When trigonal MgZnSSe in P3m1, No. 156 is calculated with LDA, the volume is 22.2 Å³/atom.
When monoclinic CoNiGeSi in P2_1, No. 4 is calculated with PBE, the volume is 12.0 Å³/atom.
When orthorhombic ordered Ta0.5Nb0.5N in Amm2, No. 38 is calculated with PBE, the volume is 10.9 Å³/atom.
When orthorhombic Co4HfZrGe4 in Cmmm, No. 65 is calculated with MACE-MPA-0 (machine-learned potential), the volume is 14.6 Å³/atom.
We ran PBEsol on orthorhombic Ag3InS2 in Ibam, No. 72 and found that its volume is 24.2 Å³/atom.
When SrCa in P4/mmm is calculated with PBE, the volume is 48.3 Å³/atom.
When γ-InSe is calculated with MACE-MPA-0+D3(BJ) (machine-learned potential), the volume is 30.2 Å³/atom.
When orthorhombic BaPbO3 in Imma, No. 74 is calculated with LAK, the volume is 16.4 Å³/atom. As measured, it has a volume of 15.44 Å³/atom (diffraction).
We ran r²SCAN on monoclinic Bi2GaSbTe6 in Cm, No. 8 and found that its volume is 33.5 Å³/atom.
When Hf2SiGeTe8 in Cm is calculated with rev-vdW-DF2, the volume is 29.7 Å³/atom.
When SrInAl2Sb in P3m1 is calculated with MACE-MPA-0 (machine-learned potential), the volume is 28.9 Å³/atom.
When hexagonal MnCoSn in P6_3/mmc, No. 194 is calculated with PBEsol, the volume is 14.0 Å³/atom.
When monoclinic Cd4SnSiO8 in C2/m, No. 12 is calculated with PBEsol, the volume is 13.0 Å³/atom.
When monoclinic ordered Sn0.25Ge0.75O2 in P2, No. 3 is calculated with PBEsol, the volume is 9.9 Å³/atom.
We ran PET-OMAD-S (machine-learned potential) on hexagonal CaReH9 in P6_3/mmc, No. 194 and found that its volume is 7.9 Å³/atom.
When tetragonal BaSr3F4I4 in I4mm, No. 107 is calculated with PBE, the volume is 30.8 Å³/atom.